Calculated properties

| formula | symmetry | system | functional | remark | result | experimental value |
|---|---|---|---|---|---|---|
| monoclinic wolframite scandium niobate | - | - | RS-DDH | - | calculated widest DOS gap near the Fermi level E<sub>F</sub> 5.487 eV; calculated occupied-unoccupied gap 5.487 eV | band gap 4.8 eV (monoclinic wolframite-type, powder, UV-vis diffuse reflectance) |
| In2 Te1 | - | film with its surfaces parallel to the (110) planes, ~12 Å thick, outermost In replaced by Tl | hybrid DFT (HSE06) | - | calculated E<sub>g</sub> 0.0 eV | - |
| Pd3Se2 | Cmcm | S substituting for Se (8-fold site), 1 in 12 | r2SCAN+SOC | doubtful: it includes the strain energy of another functional's geometry | energy of substitution 0.2 eV | - |
| Pd3 Pt2 Zn2 | C2/m, monoclinic | (100)-oriented surface, 4.4 Å thin film | DFT-PBEsol | - | D(E) averaged from about 0.2 eV below to about 0.2 eV above E<sub>F</sub> 1.226 states/eV per atom | - |